- Ti2W2N3 (I4/mmm): HSE atomic volume 10.5 A^3/atom
- marcasite-type ruthenium dinitride, uniaxial strain ∥ [001]: +1.5%: HSE12s atomic volume 8.9 A^3/atom
- Cr$_3$Ge (No. 223): GGA-PBEsol enthalpy of formation -0.17 eV per atom
- CdZn$_3$SeTe$_3$ (No. 38): LDA softest optical mode frequency at q = 0 (negative if unstable) 36.26 cm-1
- HfCu$_3$S$_4$ (No. 215): GGA-PBEsol mean density of states in a window of roughly ±0.4 eV centred on E$_F$ 0.709 states/eV per atom
- Li$_2$MgZnN$_2$ (No. 160): GGA-PBEsol static ε$_r$ 12.9
- LiBaAs (P-6m2): r2SCAN+D3(BJ) calculated energy gap 0.96 eV
- Ru2PtAl3 (Cmmm), at 3 GPa: GGA-PBEsol atomic volume 13.2 A^3/atom
- Zr$_2$CuGe (No. 123): MACE-MPA-0 (machine-learned potential) softest optical mode frequency at q = 0 (negative if unstable) -39.82 cm-1
- MgPb3S2Se2 (R-3m): r²SCAN hole conductivity effective mass (directional harmonic mean) 0.214 m_0
- AuPd$_2$Sn (No. 123), at the lattice parameters of AuAg$_2$Sn: LDA mean density of states in a window of roughly ±0.2 eV centred on E$_F$ 0.486 states/eV per atom, Fermi velocity averaged over the Fermi surface 5.445 10⁵ m/s
- beta-divanadium pentoxide, +2.4% equibiaxial strain in (001), other strain components zero: r2SCAN+D3(BJ) (remark: without LO-TO splitting) ω$_{max}$(Γ) 1096 cm-1 [observed: unstrained V2O5 (P21/m): highest zone-centre phonon = 1017 cm⁻¹ (powder, Raman spectroscopy)]
- GaN (gallium mononitride), sheared by +4.5% between the [11$\bar{2}$0] and [1$\bar{1}$00] axes: PET-OMAD-S+D3(BJ) (machine-learned potential) mean phonon thermal conductivity κ$_{ph}$ at a temperature of 300 K 213.5 W m-1 K-1, basal-plane (⊥ c) lattice thermal conductivity at room temperature 215.5 W m-1 K-1, c-axis phonon thermal conductivity κ$_{ph}$ at room temperature 209.5 W m-1 K-1, directionally averaged lattice thermal conductivity at room temperature without isotope scattering 280.1 W m-1 K-1 [observed: GaN (P63mc): thermal conductivity = 2 W/(cm K) (single crystal, 1e+18 carriers per cm³, in the basal plane, 298 K, n-type, laser flash); unstrained GaN (P63mc): thermal conductivity = 2 W/(cm K) (300 K), thermal conductivity = 200 W/(m K) (along c)]
- CuIn (P63/mmc), +1.5% uniaxial strain along [1-100]: r2SCAN+D3(BJ) mean density of states in a window of roughly ±0.2 eV centred on E$_F$ 0.418 states/eV per atom, Fermi velocity averaged over the Fermi surface 10.58 10⁵ m/s, energy relative to the unstrained structure 0.588 meV per atom, tension-positive uniaxial stress 0.599 GPa
- Na$_2$La$_2$SSe$_3$ (No. 156): HSE calculated energy gap 2.80 eV
- In$_5$PAs$_4$ (No. 119): r²SCAN a-axis lattice constant 4.294 Å, c-axis lattice parameter 30.29 Å, theoretical density 5.380 g cm⁻³, average nearest-neighbor distance 2.622 Å
- Ge$_3$Si$_5$ (No. 115), (110) biaxial strain, ε = +1.2%: HSE12s calculated energy gap 0.87 eV
- Fr$_2$CsCuF$_6$ (No. 225): GGA-PBEsol magnetic moment 0.20 μB/atom
- Zr2TiAl (Fm-3m): GGA-PBEsol mean density of states in a window of roughly ±0.2 eV centred on E$_F$ 1.275 states/eV per atom, Fermi velocity averaged over the Fermi surface 2.161 10⁵ m/s, spin polarization near E$_F$ 16.93 %, maximum spin magnetic moment on a single atom 1.027 μB
- CdZn$_5$S$_3$Te$_3$ (No. 156): PET-OMAD-S (machine-learned potential) G$_{VRH}$ 22.30 GPa, polycrystalline Young's modulus (Hill) 58.95 GPa, elastic tensor component C$_{11}$ 83.74 GPa, elastic tensor component C$_{12}$ 40.58 GPa, elastic tensor component C$_{13}$ 33.84 GPa, elastic tensor component C$_{33}$ 115.0 GPa
- Si$_2$GeSn (No. 156), (10$\bar{1}$0) biaxial strain, ε = -2%: PET-OMat-S (machine-learned potential) energy relative to the unstrained structure 8.472 meV per atom, mean in-plane stress σ$_∥$ (positive = tensile) -2.750 GPa
- Mg$_3$Hf$_2$TiIr$_3$Al$_3$ (No. 44), (001) biaxial strain, ε = +1.5%: GGA-PBEsol atomic volume 15.9 A^3/atom
- Ti$_2$SnN (No. 166), at the lattice parameters of Ti$_2$GeN: GGA-PBEsol softest optical mode frequency at q = 0 (negative if unstable) 135.1 cm-1
- SrAl$_2$Sb$_2$ (No. 166): PET-OMat-S (machine-learned potential) (remark: without LO-TO splitting) ω$_{max}$(Γ) 388 cm-1